Calculated properties

Ba2MnP2O8 in C2/m, +0.8% (001) biaxial strain
functional: HISS
directionally averaged hole effective mass (harmonic mean): 1.726 m_e
maximum local spin moment: 4.386 μB
ΔE vs. the undeformed cell: 0.983 meV/atom
mean in-plane stress σ_∥ (positive = tensile): 1.185 GPa

Ca2HfTiO6 in I4/m
functional: r2SCAN meta-GGA
remark: doubtful
directionally averaged hole effective mass (harmonic mean): 0.746 m_e

double perovskite Cs2KBiBr6
functional: HSE06 hybrid DFT
remark: doubtful
directionally averaged hole effective mass (harmonic mean): 1.998 m_e

MgHfSi2O7 in C2
functional: mBJ
remark: doubtful
directionally averaged hole effective mass (harmonic mean): 3.211 m_e

Zr3HfO8 in Pmm2, +1.5% shear strain between [100] and [010]
functional: rev-vdW-DF2
remark: doubtful
directionally averaged hole effective mass (harmonic mean): 1.194 m_e

Ge4Sn2STe5 in P3m1
functional: r2SCAN meta-GGA
directionally averaged hole effective mass (harmonic mean): 0.487 m_e
Hill shear modulus: 21.44 GPa
Young's modulus (Voigt–Reuss–Hill average): 52.17 GPa
elastic stiffness constant C11: 85.21 GPa
elastic stiffness constant C12: 20.61 GPa

BiNbO4 in Cmc2_1
functional: WC
directionally averaged hole effective mass (harmonic mean): 1.470 m_e

Rb3SbO4 in Imm2, keeping the Cs3SbO4 lattice
functional: HSE06 hybrid DFT
remark: doubtful
directionally averaged hole effective mass (harmonic mean): 4.603 m_e

Rb2LaBiS4 in P2/m, pressure: 1 GPa
functional: DFT (PBEsol)
directionally averaged hole effective mass (harmonic mean): 0.630 m_e
Hill shear modulus: 24.21 GPa
Young's modulus (Voigt–Reuss–Hill average): 61.81 GPa
ν_H: 0.277
longitudinal sound speed in the polycrystalline material: 4.058 km/s

C48H20I4 in P-1
functional: optB86b-vdW
directionally averaged hole effective mass (harmonic mean): 4.258 m_e

Cu2SiSe3 in P2_1/c, (001) biaxial strain, ε_∥ = +1.5%, ε_⊥ = 0
functional: r2SCAN meta-GGA
directionally averaged hole effective mass (harmonic mean): 1.261 m_e

Au2MoO4 in Fd-3m
functional: AM05
directionally averaged hole effective mass (harmonic mean): 2.300 m_e

CdAl4Sb4S in R3m
functional: mTASK
directionally averaged hole effective mass (harmonic mean): 0.282 m_e

KLi2AcBi2 in P-3m1
functional: TASK
directionally averaged hole effective mass (harmonic mean): 0.311 m_e

TlMgSbBr6 in P312, pressure: 0.5 GPa
functional: r2SCAN meta-GGA
directionally averaged hole effective mass (harmonic mean): 1.667 m_e

Mg2Ge3ZnO6 in Pm
functional: r2SCAN meta-GGA
directionally averaged hole effective mass (harmonic mean): 1.308 m_e

SnC2N2O2 in P-1
functional: rev-vdW-DF2
directionally averaged hole effective mass (harmonic mean): 1.201 m_e

CaAl2Te4 in P-42m
functional: r²SCAN+rVV10
remark: doubtful
directionally averaged hole effective mass (harmonic mean): 0.844 m_e

Ga3AlNP3 in Pmm2
functional: r2SCAN meta-GGA
directionally averaged hole effective mass (harmonic mean): 0.265 m_e

CsZnP in P-6m2
functional: BEEF-vdW
directionally averaged hole effective mass (harmonic mean): 0.229 m_e
Hill shear modulus: 22.05 GPa
Young's modulus (Voigt–Reuss–Hill average): 53.68 GPa
elastic stiffness constant C11: 84.76 GPa
elastic stiffness constant C12: 22.26 GPa

Na3Ba3As2Bi in P-62m
functional: DFT-LDA
directionally averaged hole effective mass (harmonic mean): 0.191 m_e

In2S3 in R-3c, +0.75% uniaxial strain along [0001]
functional: r2SCAN meta-GGA
directionally averaged hole effective mass (harmonic mean): 0.709 m_e
ΔE vs. the undeformed cell: 0.371 meV/atom
uniaxial stress (tension positive): 0.708 GPa

C2H6S2 in P2_12_12_1
functional: r²SCAN+D3(BJ)-ATM
directionally averaged hole effective mass (harmonic mean): 3.668 m_e

MgCdZnSe3 in P6_3mc
functional: TASK
directionally averaged hole effective mass (harmonic mean): 0.612 m_e
median photon energy of the optical transitions: 7.452 eV

Zn4Sn3SiP8 in C2, (001) biaxial strain, ε_∥ = +2.4%, ε_⊥ = 0
functional: DFT (PBEsol)
directionally averaged hole effective mass (harmonic mean): 0.159 m_e
ΔE vs. the undeformed cell: 13.22 meV/atom
mean in-plane stress σ_∥ (positive = tensile): 4.025 GPa

Li8SnPbO8 in Amm2
functional: DFT (PBEsol)
directionally averaged hole effective mass (harmonic mean): 1.490 m_e

C10H6B2F4N4 in C2/m, pressure: 6 GPa
functional: rMS-RPBEl
directionally averaged hole effective mass (harmonic mean): 4.383 m_e

CuV2O6 in Amm2
functional: OFR2
directionally averaged hole effective mass (harmonic mean): 3.690 m_e
maximum local spin moment: 0.614 μB
lab value: CuV2O6 (triclinic, P-1): ordered moment = 0.7 μB (for Cu, 0 K, powder neutron diffraction with NMR extrapolation)

MgC2 in P4_2/mnm, +1.5% (110) biaxial strain
functional: r2SCAN meta-GGA
directionally averaged hole effective mass (harmonic mean): 1.514 m_e
ΔE vs. the undeformed cell: 3.332 meV/atom
mean in-plane stress σ_∥ (positive = tensile): 2.788 GPa

CH7Ga3O in P-1
functional: MGGAC
remark: doubtful
directionally averaged hole effective mass (harmonic mean): 1.126 m_e

Bi3PTe6 in R3m
functional: r²SCAN+rVV10
directionally averaged hole effective mass (harmonic mean): 0.128 m_e

Sr2PbSb2 in Cmc21
functional: v2-sregTM
directionally averaged hole effective mass (harmonic mean): 0.317 m_e